{"compound": "VMnB3", "space_group": "Cmcm", "system": "(010) facet", "method": "r2SCAN", "work function [eV]": 3.5}
{"compound": "YSeCl", "space_group": "Pmmn", "method": "an estimate of Ce³⁺'s light (PBEsol ΔSCF and a learned potential's force constants, scaled to measurement)", "estimated energy of Ce³⁺'s 5d-4f emission [eV]": 2.91}
{"compound": "MnGa4", "space_group": "Im-3m", "method": "r2SCAN", "net magnetic moment [μB per atom]": 0.0}
{"compound": "Ag4ZnGa", "space_group": "Pnma", "system": "(102) surface", "method": "RPBE", "surface energy [J/m²]": 0.6}
{"compound": "CdGaAsS", "space_group": "R3m", "method": "HSE06", "formation energy [eV per atom]": -0.6}
{"compound": "Gd2HgO4", "space_group": "C2/m", "system": "(010) facet", "method": "r2SCAN+rVV10", "semilocal ionisation energy [eV]": 5.08, "semilocal electron affinity [eV]": 2.41}
{"compound": "ZnBeGe2N4", "space_group": "Pc", "method": "r2SCAN", "binding energy of a hydrogen-like donor [meV]": 42.5, "orbital radius of a hydrogen-like donor [Å]": 17.3, "static permittivity that screens a point charge": 9.7}
{"compound": "TlTaS3", "space_group": "Pnma", "method": "r2SCAN", "volume [Å³ per atom]": 24, "experiment": "volume = 22.97 Å³/atom (diffraction)"}